First-principles data

Q: What does DFT-PBEsol give for a Sn-for-Fe substitution in L10 FeNi (space group #123) (1 of 16 replaced)?
A: The unit cell dimension a is 2.492 Å, the c-axis length is 3.552 Å, the average nearest-neighbor distance at the 12-coordinate dopant site is 2.575 Å and the ΔV_atom/V_atom is 2.400 %.

Q: What does DFT-PBEsol give for Ag2HgGeS2Se2 (space group P1)?
A: The unit cell dimension a is 5.722 Å, the unit-cell edge length b is 5.775 Å, the c-axis length is 7.059 Å, the mass density is 6.157 g/cm³, the nearest-neighbor distance averaged over all atoms is 2.384 Å and the average distance from S to its 4 nearest neighbors is 2.450 Å.

Q: What does DFT-PBEsol give for hexagonal Bi3Sr5 (space group #193)?
A: The unit cell dimension a is 9.636 Å and the c-axis length is 7.405 Å.
Experiment gives it a = 9.63, c = 7.63 Å (Mn5Si3 type, X-ray diffraction).

Task: estimate the DFT-r2SCAN result for Co substituting for Hg in stannite Cu2HgGeS4 (space group I-42m) (1 in 4).
Answer: unit cell dimension a 5.435 Å, c-axis length 10.54 Å, average nearest-neighbor distance at the 4-coordinate dopant site 2.344 Å and ΔV_atom/V_atom -2.241 %

Task: estimate the DFT-r2SCAN result for a Co-for-Si substitution (next to 1 Ge, 2 Si and 1 Sn) in orthorhombic Ge3Si4Sn (space group #35) (1 of 16 replaced).
Answer: unit cell dimension a 8.018 Å, unit-cell edge length b 7.965 Å, c-axis length 5.635 Å, average nearest-neighbor distance at the 4-coordinate dopant site 2.333 Å and ΔV_atom/V_atom -0.945 %

Q: What does DFT-r2SCAN give for a Ru-for-Ge substitution in hexagonal Ge3Sc5 (space group #193) (1 of 12 replaced)?
A: The unit cell dimension a is 7.917 Å, the c-axis length is 5.896 Å, the average nearest-neighbor distance at the 11-coordinate dopant site is 2.916 Å and the ΔV_atom/V_atom is -0.269 %.

Task: estimate the DFT-r2SCAN result for Ni substituting for Zn in MgZn2Al2 (space group I4/mmm) (1 in 10).
Answer: unit cell dimension a 3.855 Å, c-axis length 11.64 Å, average nearest-neighbor distance at the 5-coordinate dopant site 2.395 Å and ΔV_atom/V_atom -1.235 %

Task: estimate the DFT-r2SCAN result for orthorhombic Ge3HfPd3Sc2 (space group #38).
Answer: unit cell dimension a 3.867 Å, unit-cell edge length b 11.70 Å and c-axis length 6.771 Å

Q: What does DFT-r2SCAN give for a Pb-for-Tl substitution in hexagonal thallium(I) phosphate (Tl3PO4) (space group #173) (with 5.56% lead)?
A: The unit cell dimension a is 8.501 Å, the c-axis length is 5.070 Å, the average nearest-neighbor distance at the 3-coordinate dopant site is 2.324 Å and the ΔV_atom/V_atom is -0.407 %.

Q: What does DFT-r2SCAN give for a S-for-Sb substitution in tetragonal LiMnSb (space group #129) (1 of 8 replaced)?
A: The unit cell dimension a is 4.456 Å, the c-axis length is 6.540 Å, the average nearest-neighbor distance at the 8-coordinate dopant site is 2.683 Å and the ΔV_atom/V_atom is -3.985 %.

Task: estimate the DFT-r2SCAN result for CuNiIrS4 (space group Imma).
Answer: unit cell dimension a 6.811 Å, unit-cell edge length b 6.952 Å and c-axis length 9.654 Å

Q: What does r2SCAN+D3(BJ) give for orthorhombic MoS3SeTa (space group #26)?
A: The unit cell dimension a is 3.287 Å, the unit-cell edge length b is 5.700 Å, the c-axis length is 12.43 Å, the mass density is 6.450 g/cm³, the nearest-neighbor distance averaged over all atoms is 2.441 Å and the mean interlayer distance is 6.213 Å.

Task: estimate the DFT-r2SCAN result for MgSc5Se6 (space group C2/m).
Answer: unit cell dimension a 6.686 Å, unit-cell edge length b 11.61 Å and c-axis length 6.687 Å

Task: estimate the DFT-PBEsol result for a film, in (001) orientation, of Mg2NiY (thickness t ≈ 12 Å (ordered-cell indices)).
Answer: unit cell dimension a 3.988 Å, unit-cell edge length b 9.852 Å, nearest-neighbor distance averaged over all atoms 2.701 Å and thickness excluding van der Waals radii 11.30 Å

Task: estimate the DFT-r2SCAN result for a Mo-for-Mn substitution in tetragonal B2Hf2Mn (space group #127) (1 of 6 replaced).
Answer: unit cell dimension a 6.112 Å, c-axis length 3.341 Å, average nearest-neighbor distance at the 12-coordinate dopant site 2.708 Å and ΔV_atom/V_atom 1.497 %

Task: estimate the DFT-r2SCAN result for hexagonal In3Ir2Mg3Pd (space group #189).
Answer: unit cell dimension a 7.687 Å, c-axis length 3.158 Å, mass density 9.331 g/cm³, nearest-neighbor distance averaged over all atoms 2.780 Å and minimum distance between any two atoms 2.739 Å

Q: What does DFT-r2SCAN give for MoSi2-type AlAu2 (space group #139)?
A: The unit cell dimension a is 3.333 Å and the c-axis length is 8.844 Å.

Task: estimate the DFT-HSE06 result for tetragonal lithium zinc phosphate (LiZnPO4) (space group #82).
Answer: unit cell dimension a 4.741 Å, c-axis length 7.458 Å, mass density 3.314 g/cm³, nearest-neighbor distance averaged over all atoms 1.665 Å and minimum distance between any two atoms 1.536 Å

Task: estimate the DFT-r2SCAN result for an In-for-Cu substitution (site 2 of 2) in famatinite Cu3S4Sb (1 of 12 replaced).
Answer: unit cell dimension a 5.454 Å, c-axis length 10.83 Å, average nearest-neighbor distance at the 4-coordinate dopant site 2.487 Å and ΔV_atom/V_atom 3.939 %

Q: What does DFT-r2SCAN give for monoclinic Ag2Au3Zn2 (space group #12)?
A: The unit cell dimension a is 8.868 Å, the unit-cell edge length b is 4.103 Å, the c-axis length is 6.441 Å, the mass density is 13.49 g/cm³, the nearest-neighbor distance averaged over all atoms is 2.762 Å and the angle between the a and c axes of the conventional cell is 100.1 degrees.

Q: What does DFT-r2SCAN give for cubic CrMoV2 (space group #225)?
A: The unit cell dimension a is 5.963 Å.

Q: What does DFT-r2SCAN give for 2H-YCuO2 (space group P63/mmc)?
A: The unit cell dimension a is 3.532 Å and the c-axis length is 11.37 Å.
As measured, YCuO2 (P63/mmc) has a = 3.522, c = 11.42 Å (powder).

Task: estimate the DFT-r2SCAN result for an Al-for-Co substitution in tetragonal cobalt distannide (CoSn2) (space group #140) (1 of 8 replaced).
Answer: unit cell dimension a 6.389 Å, c-axis length 5.490 Å, average nearest-neighbor distance at the 10-coordinate dopant site 2.795 Å and ΔV_atom/V_atom 3.668 %

Q: What does DFT-PBEsol give for Cd substituting for In (next to 4 Ga and 8 In) in In6GaBi (space group P4/mmm) (1 in 24) (remark: doubtful: the k-mesh, or the interpolation on it, may be too coarse)?
A: The unit cell dimension a is 4.855 Å and the c-axis length is 8.610 Å.